{"compound": "BeMgS2", "space_group": "Pna2_1", "method": "HSE06 hybrid DFT", "cell volume per atom [A^3/atom]": 18}
{"compound": "Bi2Si2O7", "space_group": "C2/m", "method": "r2SCANh", "cell volume per atom [A^3/atom]": 14}
{"compound": "terbium oxyselenide", "space_group": "P-3m1", "method": "r2SCAN meta-GGA", "cell volume per atom [A^3/atom]": 18}
{"compound": "WRh3", "space_group": "P63/mmc", "method": "r2SCAN meta-GGA", "cell volume per atom [A^3/atom]": 14, "experimental value": "volume = 14.00 Å³/atom (diffraction)"}
{"compound": "yttrium scandium aluminum garnet", "space_group": "Ia-3d", "method": "r2SCAN meta-GGA", "cell volume per atom [A^3/atom]": 12, "experimental value": "volume = 11.55 Å³/atom (diffraction)"}
{"compound": "BeZnSe2", "space_group": "I-42d", "method": "r2SCAN+rVV10", "cell volume per atom [A^3/atom]": 20}
{"compound": "NbS2", "space_group": "P-6m2", "method": "r2SCAN+rVV10", "cell volume per atom [A^3/atom]": 20}
{"compound": "calcium orthovanadate", "space_group": "Cmce", "method": "r2SCAN0", "cell volume per atom [A^3/atom]": 14}